Calculated properties

[HSE06] KBe₂BO₃F₂ (space group No. 155), -0.75% biaxial strain in the (10-10) plane: theoretical energy band gap = 8.2 eV [experiment: unstrained KBe2BO3F2 (R32): optical gap 8.43 eV (UV absorption edge)]
[r2SCAN] hexagonal ZnTe (space group No. 186) (remark: without LO-TO splitting): ω_max(Γ) = 177 cm⁻¹ [experiment: ZnTe (zinc blende, F-43m): highest zone-centre phonon 177 cm⁻¹ (single crystal, 300 K, off-resonance Raman)]
[r2SCANh] CsRb2Na3Sb2 (space group R-3m): average volume per atom = 43 A^3/atom
[HSE06] LuCuGe (space group No. 186): C33 = 132.8 GPa, C44 = 79.66 GPa, Poisson's ratio (Voigt–Reuss–Hill average) = 0.216, longitudinal sound velocity vl (polycrystalline) = 4.435 km/s, speed of sound (shear waves, polycrystal) = 2.668 km/s, elastic Debye temperature θD = 334.8 K
[LDA] Hf₂Pt₂Se₇Te (space group No. 6): DOS within ~0.4 eV of EF = 0.222 states/eV per atom
[SevenNet-l3i5 (machine-learned potential)] Al₂BiSbO₈ (space group No. 71): average volume per atom = 11 A^3/atom
[mBEEF] Au2Al2Se3S (space group P1) (remark: doubtful: it includes the strain energy of another functional's geometry): E_form = -0.6 eV per atom
[r2SCAN] Ag₂CdI₄ (space group No. 121), +2.4% biaxial strain in the (100) plane: E_strain = 1.805 meV atom⁻¹, average in-plane stress (tensile positive) = 0.301 GPa